First-principles data

At the PET-OMAD-S (machine-learned potential) level, Li2HCl (P4/mbm) (remark: doubtful: the cell is unstable against strain in DFT) shows an elastic constant C11 of 52.51 GPa, an elastic constant C12 of 31.85 GPa, an elastic constant C13 of -7.49 GPa, an elastic constant C33 of 142.9 GPa and an elastic constant C44 of -21.02 GPa.
According to GLLB-SC, ordered WSe<sub>0.5</sub>Te<sub>1.5</sub> (P-6m2) (P3m1 site ordering, fraction of unlike pairs = 0%) has a hole mass (harmonic mean over directions) of 0.586 m_e.
According to DFT (PBE), HfPtSe<sub>2</sub>Te<sub>2</sub> (P2/m) (at 1.5 GPa) (remark: doubtful) has a density of states within about 0.2 eV of the Fermi level of 0.262 states/eV per atom.
At the DFT (LDA) level, Nb4MoCN4 (R3m) (at 7.5 GPa) shows a density of states within about 0.2 eV of the Fermi level of 0.432 states/eV per atom.
According to DFT (LDA), InPS<sub>4</sub> (I-4) (+3% [100] uniaxial strain, lateral dimensions fixed) has a mean electron mass of 0.45 m_e.
According to r2SCAN+SOC, ThPb<sub>3</sub> intermetallic (Pm-3m) (remark: doubtful) has a density of states within about 0.2 eV of the Fermi level of 0.795 states/eV per atom and a mean Fermi velocity of 3.951 10⁵ m/s.
At the PET-MAD-S 1.6 (machine-learned potential) level, wurtzite Si<sub>0.5</sub>Ge<sub>0.5</sub> shows an energy relative to the C2/m structure of 24.12 meV/atom.
According to DFT (PBEsol), PtCoNi<sub>2</sub>Ge<sub>2</sub>Si<sub>2</sub> (Pm) has a shortest distance from Ni to its first shell of neighbours of 2.274 Å and a longest distance from Ni to its first shell of neighbours of 2.809 Å.
According to AM05, Hg<sub>3</sub>S<sub>2</sub>Se (P-3m1) (in the unit cell of Pb<sub>3</sub>S<sub>2</sub>Se) (remark: doubtful) has a density of states at the Fermi level of 0.654 states/eV per atom.
According to DFT (LDA), LiI (Fm-3m) has a hole mass (harmonic mean over directions) of 0.717 m_e.
According to PET-OMat-S (machine-learned potential), ordered InP<sub>0.5</sub>Sb<sub>0.5</sub> (P-4m2) (remark: without LO-TO splitting) has a top optical phonon of 262 cm-1.
At the PBE+D3(BJ) level, β-GaS ((0001) in-plane biaxial strain of +4.5%) shows a volume of 23 Å³/atom. Experimentally, unstrained GaS (P63/mmc) has a volume of 21.57 Å³/atom (diffraction).
According to hybrid DFT (HSE06), a freestanding sheet of tin bromide (SnBr<sub>2</sub>) has a theoretical band gap of 3.0 eV.
According to DFT (PBE), tetragonal SrTiO<sub>3</sub> ((001) in-plane biaxial strain of -3%) has a strain normal to the (001) plane of 2.409 %.
According to DFT (PBE), Mn4Si3Sb5 (P-4m2) has an energy of formation of 0.1 eV/atom.
According to optB88-vdW, lead zirconium titanium oxide (Pb<sub>3</sub>ZrTi<sub>2</sub>O<sub>9</sub>) (Pm) has a theoretical band gap of 2.1 eV.
According to DFT (PBE), ScIn2AlO6 (Cm) (+1% uniaxial strain along [100]) has a longest distance from In to its first shell of neighbours of 2.310 Å and a mean transverse strain of -0.277 %.
According to PET-OMat-S (machine-learned potential), InAlN2 (Pmc21) has an energy relative to the P3m1 order of -81.53 meV/atom.
At the DFT (LDA) level, GeBiSb<sub>3</sub>Te<sub>7</sub> (P3m1) shows an energy of formation of -0.1 eV/atom.
According to PET-OMat-S (machine-learned potential), gallium vanadium nitride (Ga<sub>3</sub>V<sub>3</sub>N<sub>8</sub>) (Pm) has an energy of formation of -0.5 eV/atom.
At the DFT (LDA) level, LiAg<sub>7</sub> intermetallic (Fm-3m) (+1.6% [110] uniaxial strain, lateral dimensions fixed) shows a density of states within about 0.2 eV of the Fermi level of 0.275 states/eV per atom, an energy relative to the unstrained cell of 2.127 meV/atom and a uniaxial stress, positive in tension of 2.839 GPa.
At the DFT (PBE) level, Ni<sub>5</sub>Zn<sub>4</sub>Ga intermetallic (P4/m) shows an energy of formation of -0.3 eV/atom.
According to r2SCAN+SOC, tin tungsten oxide (SnWO<sub>5</sub>) (Pmc2<sub>1</sub>) has a volume of 16 Å³/atom.
According to rVV10, BP (P6<sub>3</sub>/mmc) has a lattice constant a of 3.225 Å, a lattice constant c of 7.352 Å, a density of 2.096 g/cm³, a mean distance to the nearest neighbour of 1.862 Å and a shortest distance from B to another atom of 1.862 Å. In the lab, BP (cubic, F-43m) shows a density of 2.97 g/cm³.
At the DFT (LDA) level, titanium tin selenide (TiSnSe<sub>4</sub>) (Imma) shows an energy of formation of -0.7 eV/atom.
At the DFT (PBEsol) level, Sn<sub>2</sub>Ge<sub>2</sub>SSe<sub>3</sub> (R-3m) ((0001) in-plane biaxial strain of +0.8%) shows a strain normal to the (0001) plane of -0.783 %.
According to DFT (PBE), yttrium scandium aluminum oxide (YScAl<sub>2</sub>O<sub>6</sub>) (P2<sub>1</sub>/c) (remark: doubtful) has a hole mass (harmonic mean over directions) of 1.536 m_e.
At the DFT (PBEsol) level, NbW2MoSe8 (Pmm2) (remark: doubtful) shows a density of states within about 0.4 eV of the Fermi level of 0.263 states/eV per atom.
According to DFT (PBE), TiWN (P3m1) has a theoretical band gap of 0.0 eV.
According to DFT (PBE), yttrium iron cobalt germanide (YFe<sub>2</sub>Co<sub>2</sub>Ge<sub>2</sub>) (Pnnm) has a volume of 15 Å³/atom.
According to GFN1-xTB (tight binding), wurtzite SiC ([1-100]–[0001] shear strain: +0.75%) has a hole mass (harmonic mean over directions) of 1.055 m_e, an energy relative to the unstrained cell of 0.213 meV/atom and a shear stress of 0.806 GPa. In the lab, SiC (6H, P63mc) shows a hole mass of 1 m_e (p-type, Hall measurements).
At the DFT (PBEsol) level, ordered Ge<sub>0.5</sub>Si<sub>0.5</sub>C (P3m1) shows a lattice constant a of 3.150 Å, a lattice constant c of 10.33 Å, a density of 4.668 g/cm³, a mean distance to the nearest neighbour of 1.913 Å, a shortest distance from Ge to its first shell of neighbours of 1.943 Å and a longest distance from Ge to its first shell of neighbours of 1.993 Å.